## HfZrBr$_{8}$ (P2)
MACE-MPA-0+D3(BJ) (machine-learned potential) results
volume per atom: 32 A^3/atom

## tetragonal PbTiO$_{3}$ (P4mm), +3% isotropic strain within the (110) plane
PBEsol results
strain energy E$_{s}$: 12.45 meV per atom
average in-plane normal stress (+ tensile, − compressive): 5.095 GPa

## InGa3As2Sb2 (Amm2), at 2 GPa
optB88-vdW results
volume per atom: 27 A^3/atom

## CaYIr$_{4}$ (F-43m)
WC results
electronic density of states near the Fermi level (within about 0.4 eV): 0.799 states/eV per atom

## ZrIn$_{2}$Ga (I4/mmm)
HSE06 results
remark: without LO-TO splitting
highest phonon wavenumber at q = 0 (without LO–TO splitting): 193 cm-1

## GaAl$_{3}$N$_{2}$P$_{2}$ (P3m1)
HSE06 results
volume per atom: 15 A^3/atom

## SrCaNb$_{2}$B$_{8}$ (Immm)
r2SCAN results
remark: without LO-TO splitting
highest phonon wavenumber at q = 0 (without LO–TO splitting): 778 cm-1

## Sn$_{2}$Si$_{3}$C$_{4}$Ge (P3m1)
LDA+SOC results
electronic density of states near the Fermi level (within about 0.2 eV): 0.105 states/eV per atom

## BaPdGa$_{3}$ (I4mm)
PBEsol results
bulk elastic modulus: 67 GPa

## Hg$_{2}$Mg$_{3}$S$_{2}$Te$_{3}$ (Imm2)
BEEF-vdW results
electron effective mass m*: 0.09 m₀

## CsGaTe$_{2}$ (P4$_{2}$/m)
PBEsol results
enthalpy of formation: -0.7 eV atom⁻¹

## D03-ordered Fe$_{3}$Al, +1.2% isotropic strain within the (111) plane
PBEsol results
wavenumber of the lowest-lying optical phonon at the Brillouin zone centre (negative if imaginary): 203.7 cm-1

## h-BN (P63/mmc), +3% shear strain between [0001] and [1-100]
rev-vdW-DF2 results
remark: doubtful: the differences between the cells may be largely numerical noise or rounding
wavenumber of the lowest-lying optical phonon at the Brillouin zone centre (negative if imaginary): 83.38 cm-1

## GaAl$_{5}$P$_{5}$Sb (P3m1)
r2SCAN results
wavenumber of the lowest-lying optical phonon at the Brillouin zone centre (negative if imaginary): 48.31 cm-1
average lattice thermal conductivity at 300 K: 29.28 W/mK
basal-plane (⊥ c) lattice thermal conductivity at T = 300 K: 37.33 W/mK
κ$_{l}$,avg (300 K, no isotope scattering): 29.62 W/mK

## B2 RhIn, +0.8% isotropic strain within the (110) plane
OFR2 results
volume per atom: 16 A^3/atom
experiment: unstrained RhIn (Pm-3m): volume = 16.32 Å³/atom (diffraction)

## Fr$_{2}$K$_{2}$Br$_{3}$Cl (Pm)
PBEsol results
bulk elastic modulus: 14 GPa

## CoCu3 (R-3m)
PBEsol results
remark: without LO-TO splitting
highest phonon wavenumber at q = 0 (without LO–TO splitting): 278 cm-1

## Ta$_{2}$WB$_{6}$ (R-3m)
HSE06 results
bulk elastic modulus: 317 GPa

## BaScCuSe$_{3}$ (Cmcm)
r2SCAN results
volume per atom: 24 A^3/atom

## PdFeOTe (P4/nmm), at 1.5 gigapascals
mBEEF results
remark: doubtful: it relaxed to a cell whose proportions differ from the given one's by over 8%
volume per atom: 17 A^3/atom

## CuAlBr$_{4}$ (I-4)
HSE06 results
remark: doubtful
hole eff. mass (directional harmonic avg.): 3.708 m₀

## BaAl$_{2}$AgGe (I4mm)
r2SCAN results
ab-plane electron-phonon resistivity at 300 K: 16.00 micro-ohm cm
phonon contribution to the c-axis resistivity at 300 K: 187.6 micro-ohm cm
electron-phonon coupling constant λ: 0.300
electronic mean free path ℓ at 300 K: 11.79 nm

## PbHg$_{4}$Se$_{4}$Te (I-4m2)
r2SCAN results
density ρ: 7.391 g/cm3
average nearest-neighbor distance: 2.733 angstrom
unit cell dimension a: 4.508 angstrom
cell parameter along the c axis: 32.13 angstrom
mean distance d$_{avg}$ of the 4 nearest atoms from the Pb site: 2.949 angstrom

## LiHF$_{2}$ (R-3m)
PBEsol results
wavenumber of the lowest-lying optical phonon at the Brillouin zone centre (negative if imaginary): 156.1 cm-1
relative permittivity ε$_{r}$ (electronic contribution, averaged over directions): 1.938
direction-averaged n(0): 1.392
optical anisotropy Δn (n$_{e}$ − n$_{o}$): 0.099
experiment: refractive index = 1.319 (at 589 nm, middle principal value)